Computed values

We ran PW91 on 2H-copper indium oxide and found that its computed E$_{g}$ is 0.23 eV.
We ran rev-vdW-DF2 on Cd2Si2As3Br3 in Cm and found that its formation enthalpy is -0.30 eV atom⁻¹.
We ran MACE-MPA-0 (machine-learned potential) on Sb$_{2}$B$_{3}$N$_{5}$ in R3m (external pressure of 10 GPa) and found that its average volume per atom is 9.7 A^3/atom.
When α-GeTe in R3m (+1% uniaxial strain along [11-20]) is calculated with DFT (LDA), the ΔE vs. the undeformed cell is 0.642 meV atom⁻¹ and the uniaxial stress (+ tensile, − compressive) is 0.798 GPa.
When CoAgAl$_{2}$ in P4/mmm ((100)-layered antiferromagnetic order) is calculated with DFT-PBEsol, the magnetization M is 0.00 μB per atom.
When AuInSe$_{2}$ in P3m1 is calculated with MACE-MPA-0 (machine-learned potential), the average volume per atom is 30.0 A^3/atom.
We ran DFT-PBE on K$_{2}$Be$_{2}$AsBi in P$\bar{6}$m2 (remark: doubtful; without LO-TO splitting) and found that its highest Γ-point phonon frequency is 782 1/cm.
We ran RPBE on Na3PS2Se2 in Cc (Cc order) (remark: doubtful: it includes the strain energy of another functional's geometry) and found that its energy difference ΔE with respect to the Fmm2 ordered configuration is 2.532 meV atom⁻¹.
When rhombohedral chromium(III) chloride in R$\bar{3}$ (-2.25% [11$\bar{2}$0] uniaxial strain) is calculated with r²SCAN+rVV10, the magnetization M is 0.75 μB per atom. Experiment gives unstrained CrCl3 (R-3) a saturation moment per atom of 0.72 μB (in a saturating field, magnetometry).
When BaSrZr2O6 in Amm2 is calculated with DFT-PBEsol, the formation enthalpy is -3.38 eV atom⁻¹.
We ran DFT-PBEsol on LiNbO3-type magnesium titanate and found that its electron effective mass is 1.81 m_0.
When CuFeV$_{2}$O$_{6}$ in R3 is calculated with PBE+U, the magnetization M is 0.70 μB per atom.
We ran DFT-PBE on MnP-type nickel germanide (biaxially strained by +2% in the (001) plane) and found that its distance from nickel to the furthest atom in its first coordination sphere is 2.842 Å and its lattice strain perpendicular to the (001) planes is -2.082 %.
We ran PBE+U on In$_{6}$MnSi$_{2}$O$_{9}$ in Fm$\bar{3}$m and found that its magnetization M is 0.17 μB per atom.
When SnSi$_{2}$ in Cm is calculated with DFT-PBEsol, the formation enthalpy is 0.12 eV atom⁻¹.
When titanium orthosilicate (TiSiO$_{4}$) in P2 is calculated with MACE-MPA-0+D3(BJ) (machine-learned potential), the formation enthalpy is -3.01 eV atom⁻¹.